First-principles data

Co4BaSe4 (I4/m)
functional: DFT (r2SCAN)
maximum on-site magnetic moment: 1.86 μB
saturation magnetisation μ_0M_s: 0.00 T
absolute spin polarisation at the Fermi level: 0.0 %
ferromagnetic stabilization energy relative to the lowest competing magnetic order: -75 meV per magnetic atom

rhombohedral Mo6EuS8
functional: DFT (PBE)
maximum on-site magnetic moment: 6.60 μB
saturation magnetisation μ_0M_s: 0.27 T
absolute spin polarisation at the Fermi level: 33 %
ferromagnetic stabilization energy relative to the lowest competing magnetic order: 0.0 meV per magnetic atom

NiF3 (R-3)
functional: r²SCAN+U
maximum on-site magnetic moment: 1.68 μB
saturation magnetisation μ_0M_s: 0.27 T

Fe2CoNa2O5 (Cc)
functional: DFT (r2SCAN)
maximum on-site magnetic moment: 3.53 μB
saturation magnetisation μ_0M_s: 0.00 T
ferromagnetic stabilization energy relative to the lowest competing magnetic order: -267 meV per magnetic atom

Fe2CrAs (Cmcm)
functional: DFT (r2SCAN)
maximum on-site magnetic moment: 3.08 μB
saturation magnetisation μ_0M_s: 0.00 T
absolute spin polarisation at the Fermi level: 0.0 %
ferromagnetic stabilization energy relative to the lowest competing magnetic order: -73 meV per magnetic atom

BaFe2Si2O8 (P321)
functional: r²SCAN+U
maximum on-site magnetic moment: 3.77 μB
saturation magnetisation μ_0M_s: 0.00 T
ferromagnetic stabilization energy relative to the lowest competing magnetic order: -10 meV per magnetic atom

Os2SrO6 (Amm2)
functional: DFT (r2SCAN)
maximum on-site magnetic moment: 0.96 μB
saturation magnetisation μ_0M_s: 0.00 T
ferromagnetic stabilization energy relative to the lowest competing magnetic order: -158.7 meV per magnetic atom

GdLaN2 (R-3m)
functional: DFT (r2SCAN)
maximum on-site magnetic moment: 6.93 μB
saturation magnetisation μ_0M_s: 1.20 T
ferromagnetic stabilization energy relative to the lowest competing magnetic order: 1 meV per magnetic atom

MnO (Pmn21)
functional: DFT (r2SCAN)
maximum on-site magnetic moment: 3.86 μB
saturation magnetisation μ_0M_s: 0.00 T
ferromagnetic stabilization energy relative to the lowest competing magnetic order: -252 meV per magnetic atom
experiment: MnO (Fm-3m): ordered moment 5 μB (for Mn, neutron diffraction)

CrV3O6 (Ia-3)
functional: DFT (r2SCAN)
maximum on-site magnetic moment: 2.42 μB
saturation magnetisation μ_0M_s: 0.00 T
ferromagnetic stabilization energy relative to the lowest competing magnetic order: -8 meV per magnetic atom

Gd2Si2B (Cmcm)
functional: DFT (r2SCAN)
remark: the magnetic order is undecided
maximum on-site magnetic moment: 7.50 μB
saturation magnetisation μ_0M_s: 0.00 T
absolute spin polarisation at the Fermi level: 0.0 %
ferromagnetic stabilization energy relative to the lowest competing magnetic order: -13 meV per magnetic atom

CsBaMoF6 (F-43m)
functional: r²SCAN+U
maximum on-site magnetic moment: 1.76 μB
saturation magnetisation μ_0M_s: 0.18 T
ferromagnetic stabilization energy relative to the lowest competing magnetic order: 0.0 meV per magnetic atom

BeNiMn (P6_3/mmc)
functional: DFT (r2SCAN)
maximum on-site magnetic moment: 3.22 μB
saturation magnetisation μ_0M_s: 0.00 T
absolute spin polarisation at the Fermi level: 0.0 %
ferromagnetic stabilization energy relative to the lowest competing magnetic order: -14 meV per magnetic atom

KV3O5 (P21)
functional: r²SCAN+U
maximum on-site magnetic moment: 1.50 μB
saturation magnetisation μ_0M_s: 0.00 T
ferromagnetic stabilization energy relative to the lowest competing magnetic order: -12 meV per magnetic atom

CoThI6 (P-1)
functional: r²SCAN+U+rVV10
maximum on-site magnetic moment: 2.64 μB
saturation magnetisation μ_0M_s: 0.00 T
ferromagnetic stabilization energy relative to the lowest competing magnetic order: -1 meV per magnetic atom

NiCrC2N4 (Pnnm)
functional: r²SCAN+rVV10
maximum on-site magnetic moment: 2.86 μB
saturation magnetisation μ_0M_s: 0.29 T
absolute spin polarisation at the Fermi level: 100 %
ferromagnetic stabilization energy relative to the lowest competing magnetic order: -138 meV per magnetic atom

AlCu2Ni4Cr (I4/mmm)
functional: DFT (PBE)
maximum on-site magnetic moment: 2.54 μB
saturation magnetisation μ_0M_s: 0.39 T
absolute spin polarisation at the Fermi level: 69 %
ferromagnetic stabilization energy relative to the lowest competing magnetic order: 113 meV per magnetic atom

Mn2LiP2 (I4/mmm)
functional: DFT (r2SCAN)
maximum on-site magnetic moment: 3.25 μB
saturation magnetisation μ_0M_s: 0.00 T
absolute spin polarisation at the Fermi level: 0.0 %
ferromagnetic stabilization energy relative to the lowest competing magnetic order: -53 meV per magnetic atom

Ni6VSi (P4/mmm)
functional: DFT (r2SCAN)
maximum on-site magnetic moment: 0.37 μB
saturation magnetisation μ_0M_s: 0.06 T
absolute spin polarisation at the Fermi level: 45 %
ferromagnetic stabilization energy relative to the lowest competing magnetic order: 2 meV per magnetic atom

Fe5Sb4 (P63/mmc)
functional: DFT (r2SCAN)
maximum on-site magnetic moment: 2.83 μB
saturation magnetisation μ_0M_s: 0.93 T
absolute spin polarisation at the Fermi level: 30 %
ferromagnetic stabilization energy relative to the lowest competing magnetic order: 5 meV per magnetic atom

FeRbSi2O6 (P1)
functional: r²SCAN+U
maximum on-site magnetic moment: 3.73 μB
saturation magnetisation μ_0M_s: 0.00 T
ferromagnetic stabilization energy relative to the lowest competing magnetic order: -126.4 meV per magnetic atom

Sr2CrOsO6 (I4/m)
functional: DFT (PBE)
maximum on-site magnetic moment: 2.00 μB
saturation magnetisation μ_0M_s: 0.00 T
experiment: Sr2CrOsO6 (R-3): ordered moment 2.03 μB (for Cr, give or take 0.3, at 2 K, by neutron diffraction, on a powder); Sr2CrOsO6 (R-3): saturation moment per atom 0.022 μB (polycrystal, 4.5 K, vibrating-sample magnetometry up to 35 T)

Al4Co2Fe3W (R-3m)
functional: DFT (r2SCAN)
maximum on-site magnetic moment: 0.49 μB
saturation magnetisation μ_0M_s: 0.00 T

Lu4MgCo2Cd2 (P2/m)
functional: DFT (r2SCAN)
maximum on-site magnetic moment: 1.23 μB
saturation magnetisation μ_0M_s: 0.09 T
absolute spin polarisation at the Fermi level: 4 %
ferromagnetic stabilization energy relative to the lowest competing magnetic order: 8 meV per magnetic atom

TlMgGd (P6_3mc)
functional: DFT (r2SCAN)
maximum on-site magnetic moment: 7.31 μB
saturation magnetisation μ_0M_s: 0.00 T
absolute spin polarisation at the Fermi level: 0.0 %
ferromagnetic stabilization energy relative to the lowest competing magnetic order: -17 meV per magnetic atom

CuCs3O3 (Cmcm)
functional: DFT (r2SCAN)
maximum on-site magnetic moment: 0.76 μB
saturation magnetisation μ_0M_s: 0.00 T
ferromagnetic stabilization energy relative to the lowest competing magnetic order: -1 meV per magnetic atom

ReNi9Ga2 (P4/mmm)
functional: DFT (r2SCAN)
remark: the magnetic order is undecided
maximum on-site magnetic moment: 0.30 μB
saturation magnetisation μ_0M_s: 0.06 T
absolute spin polarisation at the Fermi level: 5 %
ferromagnetic stabilization energy relative to the lowest competing magnetic order: 1 meV per magnetic atom

WTl2F6 (I4/mmm)
functional: r²SCAN+rVV10
remark: the magnetic order is undecided
maximum on-site magnetic moment: 0.88 μB
saturation magnetisation μ_0M_s: 0.15 T
ferromagnetic stabilization energy relative to the lowest competing magnetic order: 0.0 meV per magnetic atom

β-CoSO4
functional: r²SCAN+U+rVV10
maximum on-site magnetic moment: 2.60 μB
saturation magnetisation μ_0M_s: 0.00 T
ferromagnetic stabilization energy relative to the lowest competing magnetic order: -6 meV per magnetic atom
experiment: ordered moment 3.84 μB (β, for Co, 4.2 K, neutron diffraction)

NiKSbO4 (Cm)
functional: DFT (r2SCAN)
maximum on-site magnetic moment: 1.63 μB
saturation magnetisation μ_0M_s: 0.00 T
ferromagnetic stabilization energy relative to the lowest competing magnetic order: -8 meV per magnetic atom

FeOsO4 (P2/c)
functional: r²SCAN+U
maximum on-site magnetic moment: 3.86 μB
saturation magnetisation μ_0M_s: 0.00 T
ferromagnetic stabilization energy relative to the lowest competing magnetic order: -70 meV per magnetic atom

BeCoF4 (Cmcm)
functional: r²SCAN+U
maximum on-site magnetic moment: 2.62 μB
saturation magnetisation μ_0M_s: 0.00 T
ferromagnetic stabilization energy relative to the lowest competing magnetic order: -1 meV per magnetic atom